Formula, Space group, System, Method, Result, measured
Fe2Co5Pt3, P3m1, -, DFT (PBEsol), density of states within about 0.2 eV of the Fermi level 1.154 states/eV per atom; spin polarisation near the Fermi level -56.17 %; largest spin moment on one atom 2.522 μB, -
Au3CdSn, "P3m1, no. 156", [11-20]–[0001] shear strain: +1.2%, AM05, density of states within about 0.2 eV of the Fermi level 0.288 states/eV per atom, -
Zr3CN2, "I4/mmm, no. 139", -, WC, density of states within about 0.2 eV of the Fermi level 0.270 states/eV per atom, -
alpha-elemental tin, -, -, DFT (PBE), density of states within about 0.2 eV of the Fermi level 0.086 states/eV per atom; shear modulus (Hill average) 20.28 GPa; Young's modulus (Hill average) 51.16 GPa; elastic constant C11 54.87 GPa; elastic constant C12 26.20 GPa; elastic constant C44 25.59 GPa, "C11 69 GPa (gray tin, 300 K), C12 29.3 GPa (inelastic neutron scattering), C44 32 GPa (inelastic neutron scattering data); Sn (I41/amd): Young's modulus 53.94 GPa (polycrystal, 298 K); Sn (tetragonal, I41/amd): shear modulus 20.4 GPa (polycrystal)"